Calculated properties

At the HSEsol level, Cs2CO3 in P21/c, monoclinic shows an E_f of -1.84 eV atom⁻¹. In the lab, Cs2CO3 (P21/c) shows a formation enthalpy of -1139.7 kJ/mol (298 K).

According to PBE+D3, V2CAs in P63/mmc, hexagonal has a cell volume per atom of 11.5 Å^3/atom.

At the HSE06+D3 level, cubic Gd2O3 shows a total magnetic moment per atom of 0.00 μB/atom.

According to revPBE, Na3Si17 in Fd-3m, cubic has an E_f of 0.00 eV atom⁻¹.

According to AM05, dhcp La in P63/mmc, hexagonal has a total magnetic moment per atom of 0.00 μB/atom.

At the PET-MAD (a learned potential that was trained on r²SCAN), at its own relaxed structure and not DFT's level, α-Nb2C in Pnma, orthorhombic shows an E_f of -0.59 eV atom⁻¹. Experiment gives Nb2C (phase not stated) a formation enthalpy of -45.4 kcal/mol, or -0.656 eV/atom (298 K).

According to r²SCAN with independent particles and HSE06's gap, where absorption reaches 1 per μm, CoSb3 in Im-3, cubic (on the r2SCAN structure) has a calculated optical gap E_opt of 0.97 eV. In the lab, it shows a band gap of 0.04 eV (from Shubnikov-de Haas data, p-type).

According to PET-OMat (a learned potential that was trained on PBE), at its own relaxed structure and not DFT's, rock-salt CrN has an E_f of -0.39 eV atom⁻¹. When it is measured, the formation enthalpy is -117.88 kJ/mol (298 K).

At the DFT-PBE level, Zn2In2S5 in R3m shows an E_f of -0.61 eV atom⁻¹.

According to DFT-PBE, δ′-LiAl3 in Pm-3m, cubic has an E_f of -0.10 eV atom⁻¹.

At the rev-vdW-DF2 level, terbium iron garnet (Tb3Fe5O12) (remark: 4f moments left out) shows a spin moment at the Fe site of 3.50 μ_B.

According to rVV10, Fe3Al in Fm-3m, cubic has a total magnetic moment per atom of 1.45 μB/atom. In the lab, Fe3Al (Fm-3m) shows a saturation moment per atom of 1.3 μB.

According to rev-vdW-DF2, zincochromite (ZnCr2O4) (remark: without LO-TO splitting) has a highest Γ-point phonon frequency of 657 cm-1. In experiments on it, the highest zone-centre phonon is 692 cm⁻¹ (cubic spinel, single crystal, Raman scattering).

According to r²SCAN+rVV10, corrected for spin-orbit coupling, CsCu2I3 in Cmcm, orthorhombic has a calculated Eg^dir of 2.28 eV.

At the HSE06, corrected for spin-orbit coupling level, HfRh3 in Pm-3m, cubic shows an E_f of -0.92 eV atom⁻¹.

At the DFT-r2SCAN level, hcp Co in P63/mmc, hexagonal shows a total magnetic moment per atom of 1.74 μB/atom. In the lab, Co (P63/mmc) shows a saturation moment per atom of 1.7 μB (hcp).

According to r²SCANh, RbY(TeO3)2 in Pnma has an E_f of -2.03 eV atom⁻¹.

At the r²SCAN+D4 level, Sr(NO3)2 in Pa-3 shows an elastic tensor component C33 of 50.9 GPa, an elastic tensor component C44 of 20.7 GPa and an elastic tensor component C66 of 20.7 GPa. Experiment gives Sr(NO3)2 (Pa-3) a C44 of 15.9 GPa (293 K, ultrasonic).

According to DD-r²SCANH with spin-orbit coupling, wurtzite-stannite Cu2MgSiS4 (on the r2SCAN structure) has a calculated electronic band gap of 3.43 eV. In experiments on it, the band gap is 3.2 eV (orthorhombic).

At the DFT-PBEsol level, LuNi2B2C in I4/mmm, tetragonal shows a P-wave velocity of 5.97 km s⁻¹, a transverse sound speed cT of 3.00 km s⁻¹ and a T_Debye of 455 K. Experimentally, it has a Debye temperature of 360 K (calorimetric, specific heat).

At the r²SCAN+rVV10 with independent particles and HSE06's gap, where absorption reaches 1 per μm level, Cs2CdGe3S8 in P212121 (on the r2SCAN+rVV10 structure) shows a calculated optical gap E_opt of 3.55 eV. Experimentally, it has a band gap of 3.38 eV (orthorhombic).

At the B3LYP level, NaAsSe2 in Pbca shows a calculated electronic band gap of 2.26 eV. Experimentally, NaAsSe2 (gamma, monoclinic Pc) has a band gap of 1.87 eV (powder, 300 K, diffuse reflectance).

At the PBE+D3 level, spinel CdCr2S4 in Fd-3m, cubic (remark: D3 may have made this false; of the electrons alone, at long wavelengths) shows a refractive index n of 3.20 and an optical birefringence of 0.000. Experimentally, it has a refractive index of 2.97 (spinel, at 1500 nm, 298 K, ellipsometry).

At the HSE06+D3 level, Ag2MoI4O14 in C2/c, monoclinic shows an E_f of -0.52 eV atom⁻¹.